{"formula": "calcite CaCO3", "sg": "R-3c", "case": "biaxially strained by +0.8% in the (0001) plane", "xc": "DFT-PBEsol", "remark": "without LO-TO splitting", "highest phonon wavenumber at q = 0 (without LO–TO splitting) [cm⁻¹]": 1427, "observed": "CaCO3 (calcite, R-3c): highest zone-centre phonon 1440 cm⁻¹ (powder, film, micro-Raman)"}